First-principles data

## A15 niobium stannide [#223]
r2SCAN+rVV10 results
cohesion energy: 6.20 eV per atom

## lacunar spinel GaSe8V4 [#216]
vdW-DF2 results
formation energy: -0.7 eV per atom

## silver tungsten oxide [#34]
DFT (PBE) results
remark: the highest polar mode's
long-wavelength transverse optical (TO) phonon frequency: 851 cm⁻¹

## cerium tetraboride [#127]
PBE0 results
lattice constant a: 7.125 angstrom
unit cell dimension c: 4.024 angstrom
experimental value: a = 7.203, c = 4.101 Å (diffraction)

## inverse spinel magnesium ferrite [#74]
revPBE results
spin moment of iron: 3.55 μB
experimental value: MgFe2O4 (spinel, Fd-3m): ordered moment 2.48 μB (for Fe, Fe3+ on octahedral B site, 14 mol% Mg on A sites, neutron diffraction)

## Na6OS8Si3 [#14], structure from r2SCAN relaxation
r2SCAN0 results
computed band gap Eg: 5.6 eV
experimental value: Na6OS8Si3 (monoclinic): band gap 3.57 eV

## B32 InLi
RPBE results
volume per atom: 21 Å^3/atom
experimental value: volume 19.53 Å³/atom (diffraction)

## spinel Sn3N4 [Fd-3m]
PET-OMAD, Reuss's bound at 300 K, on a structure that the potential relaxed and DFT didn't results
incompressibility: 167 GPa
experimental value: bulk modulus 149 GPa (γ, spinel, equation of state)

## calcite-type manganese(II) carbonate
r2SCAN+U results
lattice constant a: 4.788 angstrom
unit cell dimension c: 15.629 angstrom
experimental value: a = 4.777, c = 15.66 Å (rhodochrosite, synthetic)

## cubic uranium(IV) oxide
r2SCAN+rVV10, corrected for spin-orbit coupling results
formation energy: -3.7 eV per atom
experimental value: formation enthalpy -270 kcal/mol, or -3.9 eV/atom (298 K)

## wurtzite cadmium(II) selenide [#186]
optB86b-vdW results
shear modulus of a randomly oriented polycrystal: 13.2 GPa
isotropic Young's modulus: 36.2 GPa
isotropic Poisson's ratio: 0.376
elastic tensor component C11: 67.3 GPa
elastic tensor component C12: 42.6 GPa
elastic tensor component C13: 35.8 GPa
experimental value: shear modulus 15.3 GPa, Young's modulus 50 GPa, Poisson's ratio 0.37, C11 74.1 GPa, C12 45.2 GPa, C13 39.3 GPa (hexagonal, single crystal, constant electric field)

## fluorite europium difluoride
r2SCAN meta-GGA results
incompressibility: 77 GPa
experimental value: bulk modulus 64.4 GPa (fluorite, 300 K, adiabatic, ultrasonic pulse)

## AgI3O9Pd [#2]
HSE06 hybrid DFT results
remark: it relaxed far from the starting structure
formation energy: -0.2 eV per atom

## tetragonal TlInSe2 [I4/mcm]
AM05 results
volume per atom: 28 Å^3/atom
experimental value: volume 27.90 Å³/atom (diffraction)

## W [Im-3m], on the r2SCAN structure
RPA results
incompressibility: 329 GPa
experimental value: bulk modulus 311 GPa (bcc, single crystal, 300 K, adiabatic)

## cubic titanium(IV) bromide
B3LYP results
remark: it relaxed far from the starting structure
lattice constant a: 19.178 angstrom
experimental value: a = 11.27 Å (D1_1 (SnI4 type), diffraction)

## zinc-blende gallium(III) nitride [#216]
r2SCAN0 results
formation energy: -0.7 eV per atom
experimental value: GaN (P63mc): formation enthalpy -130 kJ/mol (a quantity whose measured values have been debated)

## defect chalcopyrite zinc indium telluride
DFT (PBE) results
lattice constant a: 6.247 angstrom
unit cell dimension c: 12.623 angstrom
experimental value: a = 6.122, c = 12.24 Å (defect chalcopyrite, 298 K)

## O18Pb2Se5V3 [#62]
PBE0 results
formation energy: -1.5 eV per atom

## Sc5Pb3 [P63/mcm]
PET-OMat (a learned potential that was trained on PBE), at its own relaxed structure and not DFT's results
volume per atom: 25 Å^3/atom
experimental value: volume 23.90 Å³/atom (diffraction)

## MgS [F-43m]
r2SCAN meta-GGA results
computed band gap Eg: 4.1 eV

## BaNd2ZnO5 [I4/mcm]
HSE06 hybrid DFT results
ε∞: 4.16

## Cs2CrO4 [Pnma]
r2SCAN0 results
computed smallest direct gap: 5.89 eV

## rock-salt calcia
PBE0 results
remark: of the electrons alone, at long wavelengths
optical index n: 1.82
optical birefringence: 0.000
experimental value: refractive index 1.84 (NaCl type, average over various wavelengths)

## lithium ferrophosphate [#62]
B3LYP results
spin moment of iron: 3.44 μB
experimental value: ordered moment 4.09 μB (olivine, orthorhombic, for Fe, quoted from earlier work)

## Al2Mg3O12Si3 garnet
DFT (PBE) results
formation energy: -2.8 eV per atom
experimental value: formation enthalpy -6298 kJ/mol (pyrope, 298 K)

## Ga2S5Sn2 [#33], structure from r2SCAN relaxation
mBJ results
computed smallest direct gap: 2.24 eV

## cubic zirconium oxide [#225]
HSE06 hybrid DFT results
top Γ-point phonon frequency ν_max with the long-range dipole-dipole (LO-TO) correction: 683 cm⁻¹
LO phonon frequency at Γ: 683 cm⁻¹
experimental value: zone-centre LO phonon 680 cm⁻¹ (fluorite)

## Cr2N [P-31m]
rev-vdW-DF2 results
formation energy: -0.5 eV per atom
experimental value: formation enthalpy -26.3 kcal/mol (298 K)

## MgO [Fm-3m]
vdW-DF2 results
elastic tensor component C33: 255 GPa
elastic tensor component C44: 146 GPa
elastic tensor component C66: 146 GPa
experimental value: C44 148 GPa (single crystal, 298 K, adiabatic)

## alpha-SnSe [Pnma]
vdW-DF2, Reuss's bound, as under hydrostatic pressure results
incompressibility: 16 GPa
experimental value: bulk modulus 31 GPa (isothermal)

## rock-salt lanthanum monosulphide
BEEF-vdW results
volume per atom: 26 Å^3/atom
experimental value: volume 24.24 Å³/atom (diffraction)